First-principles data

As measured, FeNi3 (Pm-3m) has a volume of 11.14 Å³/atom (diffraction). With revTPSS, we obtain for L12 FeNi₃ [Pm-3m, #221] a cell volume per atom of 10.6 Å^3/atom.

In the lab, unstrained Si3N4 (P31c) shows a volume of 10.49 Å³/atom (diffraction). With GFN1-xTB (tight binding), we obtain for α-silicon nitride [P31c, #159] (under biaxial strain of -2.4% in the (0001) plane) a cell volume per atom of 11.1 Å^3/atom.

With rev-vdW-DF2, we obtain for WMo3S3Te5 [Pm] (-0.8% biaxial strain in the (001) plane) a cell volume per atom of 22.7 Å^3/atom.

Experimentally, unstrained AlKSiO4 (P63) has a volume of 14.32 Å³/atom (diffraction). With PBEsol, we obtain for low kalsilite (AlKSiO₄) (under biaxial strain of +1% in the (0001) plane) a cell volume per atom of 14.7 Å^3/atom.

Calculations on Zn₂MnLa [P4/mmm, #123] (magnetic moments reversed on every other (110) plane) with PBEsol yield a cell volume per atom of 18.4 Å^3/atom.

With CHGNet 0.3.0 (machine-learned potential), we obtain for NiFe₂ [P-3m1, #164] (under biaxial strain of -3.6% in the (0001) plane) a cell volume per atom of 10.8 Å^3/atom.

With PET-OMat-S (machine-learned potential), we obtain for TiZrSi₂ [Pmn2₁, #31] (uniaxially strained by +1.5% along [100]) a cell volume per atom of 16.5 Å^3/atom.

With PBEsol, we obtain for NiCu2Al2 [R3m] a cell volume per atom of 12.5 Å^3/atom.